1. MgGeN2 (P3m1): PET-MAD-S 1.6 (machine-learned potential) volume 12.0 Å³ per atom
2. rokühnite (H4FeO2Cl2): DFT (PBE) net moment 0.44 μB per atom [lab value: saturation moment per atom 0.4722 μB (in a saturating field, 4 K, static-field magnetization)]